With r2SCAN meta-GGA, we obtain for NiPdCoMn (Pmm2) a DOS within ~0.2 eV of EF of 0.498 states/eV per atom, a Fermi velocity averaged over the Fermi surface of 4.561 10⁵ m/s, a spin polarization around the Fermi energy of -42.93 % and a largest atomic spin magnetic moment of 3.850 Bohr magnetons.

Calculations on a nanosheet of GeBi2Te4 with r2SCAN meta-GGA (remark: doubtful) yield an ionization energy of 5.35 eV.

With DFT (PBE), we obtain for iron orthotantalate (P21/c) (uniaxial strain ∥ [100]: -1.2%) a net spin moment of 0.00 μ_B/atom.

Calculations on WMoS2Se2 (P-6m2) with PBEsol+D3(BJ)-ATM yield an elastic stiffness c13 of 17.43 GPa, an elastic stiffness c33 of 89.68 GPa and an elastic stiffness c44 of 32.03 GPa.

Calculations on CoNiAl2 (P4/mmm) (at 8 GPa) with r2SCAN meta-GGA yield a DOS within ~0.2 eV of EF of 0.497 states/eV per atom and a Fermi velocity averaged over the Fermi surface of 4.117 10⁵ m/s.

With DFT (PBEsol), we obtain for PdIrRu2Si8 (R3m) (pressure: 6 GPa) a DOS within ~0.4 eV of EF of 0.358 states/eV per atom.

Calculations on cubic perovskite caesium magnesium fluoride with r2SCAN meta-GGA yield a volume of 14.7 Å³ per atom.

With DFT (PBEsol), we obtain for Fe2InP (P21) a DOS within ~0.2 eV of EF of 0.695 states/eV per atom, a spin polarization around the Fermi energy of -58.38 % and a largest atomic spin magnetic moment of 1.443 Bohr magnetons.

Calculations on rock-salt PbSe (Fm-3m) (+2% biaxial strain in the (111) plane) with GW (G₀W₀@LDA) yield a calculated minimum direct energy gap of 0.608 eV. Experimentally, unstrained PbSe (rocksalt, Fm-3m) has a smallest direct gap of 0.29 eV (300 K, direct).

With DFT (PBEsol), we obtain for Ca3WO6 (R-3) an effective mass of electrons of 1.54 mₑ.

With DFT (PBE), we obtain for Be2CGe (P63/mmc) a ΔEf of 0.26 eV atom⁻¹.

Calculations on ordered ZnSe0.2Te0.8 (Imm2) with r2SCAN meta-GGA yield a largest Zn–ligand distance in the first coordination shell of 2.653 Å.

With DFT (PBEsol), we obtain for ordered Mo0.5W0.5S1.5Se0.5 (P3m1) (remark: doubtful: it includes the strain energy of another functional's geometry) a ΔEf of -0.92 eV atom⁻¹.

With PET-OMat-S (machine-learned potential), we obtain for barium diiodide (Pnma) a volume of 44.4 Å³ per atom. Measurements on BaI2 (Pnma) find a volume of 42.18 Å³/atom (diffraction).

Calculations on AlB2-type scandium diboride (uniaxial strain ∥ [11-20]: -1%) with DFT (PBEsol) yield a DOS within ~0.2 eV of EF of 0.308 states/eV per atom, a Fermi velocity averaged over the Fermi surface of 6.078 10⁵ m/s, a strain energy of 1.598 meV per atom and an applied uniaxial stress (σ > 0 for tension) of -5.062 GPa.

Calculations on ordered Ge0.5Si0.5O2 (I41md) with DFT (PBE) yield a mh* (harmonic average over directions) of 1.312 mₑ.

With LAK, we obtain for rhombohedral perovskite lanthanum aluminum oxide (+2.4% axial strain along [1-100] at fixed cross-section) a calculated minimum direct energy gap of 4.504 eV. When unstrained LaAlO3 (R-3c) is measured, the band gap is 5.6 eV (single crystal, optical measurement).

Calculations on Bi2AlTl (P4/mmm) with DFT (PBEsol) yield a crystal density of 9.882 g/cc, an avg. NN distance rNN of 3.218 Å, a cell parameter a of 3.542 Å, a c-axis length of 8.695 Å and an average Al-site bond length (10 nearest neighbors) of 3.197 Å.

Calculations on Ta5NbN3 (Cm) (-1% biaxial strain in the (001) plane) with DFT (PBE) yield a volume of 13.3 Å³ per atom.

With r2SCAN meta-GGA, we obtain for RbGaCrO4 (Imm2) a largest atomic spin magnetic moment of 1.890 Bohr magnetons.

With DFT (PBE), we obtain for SnPbSeTe (R3m) (pressure: 3 GPa) a volume of 29.9 Å³ per atom.

Calculations on Zn2SSe (P63mc) (+3% biaxial strain in the (0001) plane, other dimensions held) with Stillinger-Weber (force field) (remark: without LO-TO splitting) yield a highest phonon wavenumber at q = 0 (without LO–TO splitting) of 420 cm-1.

Calculations on Co9WTaTi (P3m1) with r2SCAN meta-GGA yield a cell parameter a of 5.045 Å, a c-axis length of 6.179 Å, a crystal density of 11.50 g/cc, an avg. NN distance rNN of 2.504 Å, a shortest Co–neighbor distance in the first coordination shell of 2.498 Å and a largest Co–ligand distance in the first coordination shell of 2.546 Å.

With mBJ, we obtain for Ga2AlP3 (Imm2) (+4.5% shear strain between [001] and [100]) a calculated band gap of 2.19 eV.